DFT results

HSE predicts that O3PdRa2 in Immm, no. 71 has a calculated smallest direct band-gap energy Eg,dir of 2.03 eV, a calculated band gap in the presence of spin-orbit coupling of 1.42 eV and a calculated lowest direct energy gap with spin–orbit effects of 2.01 eV. HSE gives Fe2O(BO3) in Pmc21 a calculated smallest direct band-gap energy Eg,dir of 0.76 eV. HSE gives Ba4N2HCl in R-3m a calculated smallest direct band-gap energy Eg,dir of 1.99 eV and a calculated band gap in the presence of spin-orbit coupling of 1.92 eV. r²SCAN gives F4In2Mg in I4/mmm, no. 139 a calculated smallest direct band-gap energy Eg,dir of 2.89 eV. r²SCAN predicts that EuNbO4 in I41/a has a calculated smallest direct band-gap energy Eg,dir of 0.72 eV. Experimentally, EuNbO4 (monoclinic fergusonite, C2/c) has a band gap of 4.73 eV (powder, UV-vis diffuse reflectance). GW (G0W0 from r2SCAN) predicts that SSi in Cmc2_1, no. 36 has a calculated smallest direct band-gap energy Eg,dir of 1.26 eV, a quasiparticle weight at the valence band maximum of 0.75 and a quasiparticle weight at the conduction band minimum of 0.76. HSE predicts that CdF6RbV in Imma, no. 74 has a calculated smallest direct band-gap energy Eg,dir of 3.63 eV. HSE gives O6SrTa2 in P-31m, no. 162 a calculated smallest direct band-gap energy Eg,dir of 6.06 eV, a calculated band gap in the presence of spin-orbit coupling of 6.01 eV and a calculated lowest direct energy gap with spin–orbit effects of 6.04 eV. In experiments on O6SrTa2 (orthorhombic, Pnma), the band gap is 4.4 eV. In experiments on O6SrTa2 (phase not stated), the band gap is 4.4 eV (powder). HSE gives In(O2)F4 in C2/m a calculated smallest direct band-gap energy Eg,dir of 2.50 eV. r²SCAN gives CuF6PbRb in Imma, no. 74 a calculated smallest direct band-gap energy Eg,dir of 0.19 eV and a calculated band gap in the presence of spin-orbit coupling of 0.17 eV. HSE gives AgNbO6Te in P-31c, no. 163 a calculated smallest direct band-gap energy Eg,dir of 2.18 eV, a calculated band gap in the presence of spin-orbit coupling of 1.99 eV and a calculated lowest direct energy gap with spin–orbit effects of 2.14 eV. r²SCAN gives AgF6LiPu in P-31c, no. 163 a calculated smallest direct band-gap energy Eg,dir of 1.24 eV and a calculated band gap in the presence of spin-orbit coupling of 1.14 eV. HSE gives C16H11Cl2NO4 in P-1, no. 2 a calculated smallest direct band-gap energy Eg,dir of 3.69 eV and a calculated band gap in the presence of spin-orbit coupling of 3.69 eV. r2SCAN+rVV10 gives C11H11I2N5O4 in C2/c, no. 15 a calculated smallest direct band-gap energy Eg,dir of 2.33 eV and a calculated band gap in the presence of spin-orbit coupling of 2.27 eV. HSE predicts that Ca2CsRbSb2 in P4mm, no. 99 has a calculated smallest direct band-gap energy Eg,dir of 2.34 eV, a calculated band gap in the presence of spin-orbit coupling of 2.15 eV and a calculated lowest direct energy gap with spin–orbit effects of 2.24 eV. HSE gives C15H14N2O2S in P-1, no. 2 a calculated smallest direct band-gap energy Eg,dir of 3.12 eV and a calculated band gap in the presence of spin-orbit coupling of 3.10 eV. r²SCAN predicts that AlCsF6Rb2 in R-3m, no. 166 has a calculated smallest direct band-gap energy Eg,dir of 6.47 eV. HSE gives Cl6CuRb2Sc in Fm-3m, no. 225 a calculated smallest direct band-gap energy Eg,dir of 3.75 eV and a calculated band gap in the presence of spin-orbit coupling of 3.67 eV. HSE gives CrCuO2 in C2/m, no. 12 a calculated smallest direct band-gap energy Eg,dir of 3.50 eV. Experiment gives CrCuO2 (R-3m) a smallest direct gap of 3.24 eV (powder, 295 K, diffuse reflectance). HSE gives CaGeO12S3 in R3c, no. 161 a calculated smallest direct band-gap energy Eg,dir of 4.70 eV and a calculated band gap in the presence of spin-orbit coupling of 4.70 eV. HSE gives Bi2Te6TiTl3 in C2/m, no. 12 a calculated smallest direct band-gap energy Eg,dir of 1.12 eV. HSE gives CsK2O8P2Sc in P-3m1, no. 164 a calculated smallest direct band-gap energy Eg,dir of 6.28 eV and a calculated band gap in the presence of spin-orbit coupling of 6.14 eV. HSE predicts that K2NaPaSe4 in P2/m, no. 10 has a calculated smallest direct band-gap energy Eg,dir of 2.49 eV, a calculated band gap in the presence of spin-orbit coupling of 2.10 eV and a calculated lowest direct energy gap with spin–orbit effects of 2.27 eV. r²SCAN predicts that K2Ni3Se4 in Fmmm, no. 69 has a calculated smallest direct band-gap energy Eg,dir of 0.75 eV.